DFT results

We ran BEEF-vdW on AlB2-type HfB2 in P6/mmm and found that its atomic volume is 10 Å³ per atom. As measured, it has a volume of 9.90 Å³/atom (diffraction).
When Ba2MgInAu4Zn4 in C2/m is calculated with GGA-PBEsol, the atomic volume is 22 Å³ per atom.
We ran DSH on 2H-GaS (+3.6% shear strain between [1-100] and [0001]) and found that its theoretical E_g is 2.9 eV. Measurements on unstrained GaS (layered hexagonal, P63/mmc) find a band gap of 2.52 eV (photoconductivity spectroscopy).
We ran r²SCAN on K3OI in P4/mmm and found that its highest Γ-point phonon frequency of the simulation cell is 278.1 cm-1.
We ran PET-OMat-S+D3(BJ) (machine-learned potential) on ZrS2 in P63mc (+1% uniaxial strain along [11-20]) and found that its minimum optical phonon frequency ω_min at the Γ point (imaginary modes negative) is 29.63 cm-1.
When SrCu2 in I41/amd is calculated with r²SCAN, the product of resistivity and electron mean free path along the c direction is 11.14 10⁻¹⁶ Ω m².
We ran PET-OMat-S (machine-learned potential) on Sc4Bi2AsTe in Cmmm and found that its minimum optical phonon frequency ω_min at the Γ point (imaginary modes negative) is 57.43 cm-1.
When Cd2Sn2S3Se in Cm (on the lattice of Sn2Pb2S3Se) is calculated with SevenNet-l3i5 (machine-learned potential) (remark: without LO-TO splitting), the top zone-centre optical mode is 260 cm-1.
We ran GGA-PBEsol on Ag3PdNi in P2/m and found that its d_min(Ag–first shell) is 2.641 Å and its largest Ag–ligand distance in the first coordination shell is 2.855 Å.
We ran mBJ on RbK2TeH in P4/mmm and found that its theoretical lowest direct bandgap is 4.143 eV.
When Al2Se3 in Cc is calculated with PET-OMAD-S+D3(BJ) (machine-learned potential), the atomic volume is 23 Å³ per atom. As measured, it has a volume of 24.63 Å³/atom (diffraction).
We ran HSE on PbS in P4/nmm and found that its theoretical E_g is 1.1 eV. When PbS (Fm-3m) is measured, the band gap is 0.42 eV (300 K).